Calculated properties

| crystal | symmetry | case | expt. | theory | remark | result |
|---|---|---|---|---|---|---|
| trigonal InGaAlAs3 | P3m1 | - | - | PW91 | - | heat of formation -0.37 eV per atom |
| trigonal PdAgCuBi | P3m1 | in the unit cell of PdAgCuIn | - | DFT-PBEsol | - | average nearest-neighbor distance 2.660 Å; mean Bi-site bond distance (CN = 12) 2.892 Å |
| monoclinic AgAsO2 | C2 | +0.5% uniaxial deformation along [001] | - | HSE06@PBE | - | theoretical minimum vertical band gap 3.871 eV |
| hexagonal Na6MnO4 | P6_3mc | - | - | DFT-r2SCAN | - | net magnetic moment μ 0.45 Bohr magnetons per atom |
| hexagonal Hf3Si3N8 | P-6 | - | - | DFT-HSE06 | - | theoretical bandgap energy 3.41 eV |
| monoclinic Al10P8SbAs | Pm | - | - | PBE+D3 | doubtful: it includes the strain energy of another functional's geometry | heat of formation -0.56 eV per atom |
| rhombohedral InAlPSb | R3m | under biaxial strain of +1% in the (0001) plane | - | DFT-r2SCAN | - | theoretical minimum vertical band gap 0.443 eV |
| rock-salt sodium bromide | - | - | volume = 26.65 Å³/atom (305 K, diffraction) | PBEsol+D3 | - | average volume per atom 25.4 Å^3/atom |
| trigonal Sn3C3Si2 | P3m1 | - | - | PET-MAD-S 1.6 (machine-learned potential) | - | average volume per atom 16.7 Å^3/atom |
| trigonal SnGe3Si8 | P3m1 | - | - | SevenNet-l3i5 (machine-learned potential) | - | compression modulus 74 GPa |
| trigonal Cd2AsCl | P3m1 | - | - | PET-OMAD-S+D3(BJ) (machine-learned potential) | - | compression modulus 31 GPa |
| BaAg2O2 | P-3m1 | - | - | SevenNet-0 (machine-learned potential) | doubtful: it relaxed to a cell whose proportions differ from the given one's by over 8%; without LO-TO splitting | highest optical phonon frequency at Γ 308 cm-1 |
| monoclinic ordered Sn0.25Ge0.375Si0.375 | Cm | +1.2% uniaxial deformation along [100] | - | DFT-PBEsol | - | electronic density of states near the Fermi level (within about 0.4 eV) 0.071 states/eV per atom; energy relative to the unstrained structure 1.367 meV atom⁻¹; stress along the uniaxial loading direction (positive for tension) 1.455 GPa |
| hcp yttrium | P6_3/mmc | P = 4.5 GPa | - | DFT-PBE | - | electronic density of states near the Fermi level (within about 0.2 eV) 1.902 states/eV per atom |
| h-boron nitride | P6_3/mmc | under biaxial strain of +2% in the (0001) plane | unstrained BN (hexagonal, P63/mmc): band gap = 6.4 eV (approximate) | GW (G₀W₀@LDA) | - | theoretical bandgap energy 4.73 eV |
| AgCuIn2Se4 | Aem2 | - | - | DFT-PBE | - | relative energy vs. I-4 ordering 27.23 meV atom⁻¹ |